Simulation summary

CaAl₂HfO₆ (No. 44); PBEsol; maximum first-shell bond length around hafnium: 2.098 Å
Sr2CuWO6 (I4/m), +3% uniaxial strain along [100], other dimensions held; PBE; theoretical band gap: 0.00 eV
HfCo₆Ge₆ (No. 191), under uniaxial strain of +1% in the [11-20] direction; PBEsol; cell volume per atom: 12.8 Å3/atom
K₂TiF₆ (No. 164), +1.5% [11-20]/[1-100] shear strain; PBEsol; ε(0): 9.9
AgBP₂S₆, free-standing 2D crystal; MACE-MPA-0 (machine-learned potential) (remark: without LO-TO splitting); top zone-centre optical mode: 632 1/cm
TcO3 (Pm-3m); PBE (remark: doubtful); average DOS within approximately ±0.2 eV of the Fermi level: 0.258 states/eV per atom
C14 Laves phase MgZn₂; optB86b-vdW; cell volume per atom: 16.3 Å3/atom [observed: volume 16.23 Å³/atom (diffraction)]
3C-SiC (No. 216); SevenNet-l3i5 (machine-learned potential); ΔE relative to R3m: -1.25 meV/atom
TiSiO₄ (No. 113), fixed GeSiO₄ cell; PBE; bulk elastic modulus: 291 GPa
ordered GeS₀.₅Te₀.₅ (No. 8), (100) in-plane biaxial strain of -2%; GW (G0W0@PBE); theoretical lowest direct band-gap energy E_dir: 0.486 eV
ordered AlAs₀.₂₅Sb₀.₇₅ (No. 121), (001) in-plane biaxial strain of +2.4%; PET-OMAD-S (machine-learned potential); cell volume per atom: 28.1 Å3/atom
Sc3Y2Al3N8 (Cm); r2SCAN; cell volume per atom: 11.5 Å3/atom
ordered CaCl₀.₄Br₁.₆ (No. 85), fixed Sr₅Cl₂Br₈ cell; PBEsol; c33: 36.17 GPa; c44: 7.42 GPa; isotropic Poisson ratio (VRH): 0.282; speed of sound (longitudinal, polycrystalline): 2.856 km s⁻¹; transverse acoustic velocity v_T in polycrystalline form: 1.574 km s⁻¹; θ_D from elastic constants: 168.5 K
ordered Sc₀.₂₅In₀.₂₅Al₀.₅N (No. 10); PBEsol; cell volume per atom: 10.1 Å3/atom
ZnGeN₂ (No. 156), under uniaxial strain of +0.8% in the [11-20] direction; PBE; cell volume per atom: 12.0 Å3/atom [observed: unstrained ZnGeN2 (Pna21): volume 11.40 Å³/atom (diffraction)]
MoP (P-6m2); PW91; average DOS within approximately ±0.2 eV of the Fermi level: 0.406 states/eV per atom; average v_F: 6.011 10⁵ m/s
Sc₂GeSiO₇ (No. 8); AM05; formation energy per atom: -2.84 eV per atom
ScPb2TaO6 (Pmm2); HSE03; theoretical band gap: 3.49 eV
pyrite-type MgO₂, (110) in-plane biaxial strain of -0.5%; LDA; cell volume per atom: 9.0 Å3/atom
LuNiAs (Cmcm); PBE; a-axis lattice constant: 4.027 Å; lattice parameter b: 6.955 Å; length of lattice vector c: 7.439 Å
ordered Sn₀.₁₂₅Si₀.₈₇₅ (No. 8); GFN1-xTB (tight binding); cell volume per atom: 23.0 Å3/atom
Tb₂FeGe₄ (No. 63); PBE; formation energy per atom: -0.52 eV per atom
BeSc₂P₂Te (No. 187); HSE06; theoretical band gap: 1.14 eV
Nb₅Si₃ (No. 140); PBE; average DOS within approximately ±0.4 eV of the Fermi level: 0.430 states/eV per atom